DFT results

According to rev-vdW-DF2, SnSi2O6 [C2, No. 5] (under uniaxial strain of +2% in the [001] direction) has a m_e* of 0.55 mₑ.

At the LDA level, SiGe [P63mc] (on the lattice of SiSn) shows a K_0 of 23 GPa.

According to PBE, TaTiMo2 [Cmm2] (remark: doubtful: it includes the strain energy of another functional's geometry) has an enthalpy of formation of -0.02 eV/atom.

At the PBE0@PBE level, α-quartz SiO2 [P3221] (+0.8% biaxial strain in the (0001) plane) shows a calculated min. direct gap of 8.567 eV. Experimentally, unstrained SiO2 (P42/mnm) has an optical gap of 8.75 eV (single crystal, 290 K, optical absorption threshold).

According to PBE, GaAlO3 [Cm, No. 8] (-1% (001) biaxial strain) has a reciprocal of the direction-averaged inverse hole effective mass of 3.229 mₑ, a strain-induced change in total energy of 2.431 meV/atom and an average of the two in-plane principal stresses (tension taken as positive) of -3.461 GPa.

At the MACE-MPA-0 (machine-learned potential) level, Sr2ZrSnO6 [Amm2, No. 38] shows a K_0 of 134 GPa.

According to SevenNet-l3i5+D3(BJ) (machine-learned potential), In3GaSe3S [P3m1] (+0.75% biaxial strain in the (0001) plane) has a mean atomic volume of 27.9 Å³/atom.

At the revPBE+D3(BJ) level, Ba2PCl [R-3m, No. 166] shows a mean atomic volume of 34.9 Å³/atom. In the lab, it shows a volume of 35.15 Å³/atom (diffraction).